With DFT-PBEsol, we obtain for hafnium germanate (HfGeO₄) [P2₁/c, no. 14] a one-third of the trace of the high-frequency dielectric tensor of 4.743 and a zero-frequency electronic refractive index (directional average) of 2.178.

Measurements on BN (hexagonal, trilayer, P63/mmc) find a band gap of 6.2 eV (few layers, doped, 3 layers, 4.7 K, scanning tunnelling spectroscopy). With rev-vdW-DF2, we obtain for a free-standing 2D crystal of boron nitride (BN) [Fmm2, no. 42] (layer count 5) a computed energy gap of 4.28 eV.

Calculations on a neutral Rh interstitial in Rh2Bi [Fm-3m] (24-atom cell) with DFT-r2SCAN yield a maximum atomic displacement in the host lattice of 0.040 angstrom.

With r2SCAN+D4, we obtain for a free-standing 2D crystal of rhombohedral antimony triselenide (layer number N = 1) a heat of formation of -0.23 eV per atom.

With DFT-PBEsol, we obtain for a free-standing 2D crystal of Zn₃PbSi₂Cl₁₈ (remark: doubtful: the cell and its end members may not have kept one structure) an enthalpy of mixing from the two-dimensional end members ZnPbCl₆ and ZnSiCl₆ of the same structure type of 0.722 meV/atom.

With DFT (LDA), we obtain for ordered YSc₃Al₀.₅In₀.₅N₅ [Pm, no. 6] (remark: doubtful: the gap is so narrow that the bands may be inverted) a hole effective mass mh* harmonically averaged over directions of 0.728 m_0.

In the lab, FeB4 (Pnnm) shows a volume of 7.28 Å³/atom (diffraction). With DFT-PBEsol, we obtain for oP10-iron tetraboride an atomic volume of 7.0 Å³/atom.

With DFT-PBE, we obtain for the (112̄0) ordered Sr₀.₅Ca₀.₅Br₂ surface [R3̄m, no. 166] (10.4 Å thin film) a mean nearest-neighbour distance of 2.984 angstrom, an extent of the slab's atomic coordinates along the surface normal of 8.154 angstrom and a minimum nearest-neighbour distance of 2.867 angstrom.